Q: What does PET-MAD-S 1.6 (machine-learned potential) give for LaAuAl (Imm2) (remark: without LO-TO splitting)?
A: The highest Γ-point phonon frequency is 266 cm-1.

Task: estimate the SevenNet-l3i5 (machine-learned potential) result for AlMoN2 (P3m1).
Answer: frequency of the lowest Γ-point optical mode (negative values denote imaginary frequencies) 117.0 cm-1

Q: What does PBEsol give for NiCa4O6 (R-3c)?
A: The elastic tensor component C13 is 70.00 GPa, the elastic tensor component C33 is 255.1 GPa, the elastic tensor component C44 is 68.16 GPa and the Hill-averaged Poisson ratio is 0.266.

Task: estimate the r2SCAN result for the (1 1 0) surface plane of ZnRhHf2 (P4/mmm) (t_film = 7.0 Å).
Answer: DOS within ~0.2 eV of EF 0.674 states/eV per atom

Task: estimate the r2SCAN result for neutral interstitial Sr in Al4Ag3AuSr2 (P-4m2) (30-atom host supercell).
Answer: DOS within ~0.4 eV of EF 0.405 states/eV per atom

Q: What does HSE06 give for a neutral I vacancy (site 2 of 2) in MoTlOI4 (P1) (28-atom cell) (remark: not the ground state)?
A: The theoretical largest gap near EF is 0.945 eV, the theoretical ε(lowest unoccupied) − ε(highest occupied) is 0.945 eV, the M_tot per cell is 5 μB and the largest single-site spin moment (m_max) is 0.969 μB.

Task: estimate the HSE03 result for the (110) surface of Rh8Ni (I4/mmm) (5.6 Å film).
Answer: DOS within ~0.2 eV of EF 0.865 states/eV per atom

Task: estimate the r2SCAN result for iron monoboride (FeB) (P-6m2).
Answer: average volume per atom 8 Å³/atom
Experiment gives FeB (Pnma) a volume of 8.23 Å³/atom (300 K, diffraction).

Task: estimate the optB88-vdW result for Pb substituting for Ga in RhPtGa4 (P4/mmm) (1 in 16).
Answer: DOS within ~0.4 eV of EF 0.465 states/eV per atom

Q: What does r2SCAN give for Ti4NiAg (P4/mmm)?
A: The theoretical bandgap is 0.0 eV.

Q: What does r2SCAN give for the (1 0 1) surface plane of In3Y6O2 (I4/mmm) (t_film = 9.1 Å)?
A: The work function φ is 2.7 eV.

Q: What does r2SCAN give for a Sn dopant on a Ni site (4-fold site) in Ni5CuSe8 (F-43m) (with 5% tin)?
A: The DOS within ~0.4 eV of EF is 0.621 states/eV per atom.

Q: What does r2SCAN give for the (11-20) surface plane of CoMn3V2Si2 (R3m) (t_film = 5.9 Å) (remark: doubtful)?
A: The surface energy σ is 2.3 J/m^2.

Q: What does HSE06 give for the (1 1 0) surface plane of Pt2Ta (Immm) (t_film = 11.4 Å)?
A: The theoretical bandgap is 0.0 eV.

Q: What does HSE06 give for Lu substituting for Ag in AgBC4N4 (P-43m) (1 in 4)?
A: The unit-cell parameter a is 5.770 Å, the avg. dopant–NN distance (4 neighbors) is 2.205 Å and the relative change in volume per atom is -0.847 %.

Task: estimate the MS2 result for the (11-20) surface plane of barium titanium selenide (BaTiSe3) (P3m1) (t_film = 4.5 Å).
Answer: EA 3.3 eV

Task: estimate the PBEsol result for a Si dopant on a Mn site in L10 MnPt (1 out of 16) (remark: not the ground state).
Answer: unit-cell parameter a 2.860 Å, cell length c 3.506 Å, avg. dopant–NN distance (12 neighbors) 2.709 Å and relative change in volume per atom -0.488 %

Q: What does HSE06 give for the (1 1 0) surface plane of GaNi2Ti (P4/mmm) (t_film = 6.4 Å) (remark: doubtful)?
A: The DOS within ~0.2 eV of EF is 0.580 states/eV per atom.

Q: What does r2SCAN give for the (110) surface of SrGeN2 (I-42d) (4.0 Å film)?
A: The theoretical bandgap is 1.8 eV.

Task: estimate the sX-LDA result for the (0 1 0) surface plane of FrSeO2F (P21/m) (t_film = 9.9 Å).
Answer: EA 2.8 eV

Q: What does HSE06 give for the (1 0 0) surface plane of CoIr3 (I4/mmm) (t_film = 7.5 Å)?
A: The magnetization M is 0.8 μB/atom.

Task: estimate the HISS result for A15 Nb3Te.
Answer: DOS within ~0.4 eV of EF 0.390 states/eV per atom

Q: What does r2SCAN give for BiSn4Ga2As (I-4)?
A: The mass per unit volume is 5.927 g/cm^3, the average nearest-neighbor distance ⟨dNN⟩ is 2.687 Å, the unit-cell parameter a is 6.300 Å, the cell length c is 12.68 Å, the mean separation ⟨d⟩ between bismuth and its 4 closest neighbors is 2.925 Å and the mean separation ⟨d⟩ between arsenic and its 4 closest neighbors is 2.720 Å.

Q: What does HSE06 give for Pt substituting for Mg (3-fold site) in Mg3BN3 (P63/mmc) (1 in 24) (remark: doubtful: it includes the strain energy of another functional's geometry)?
A: The ΔE_sub is 4.4 eV.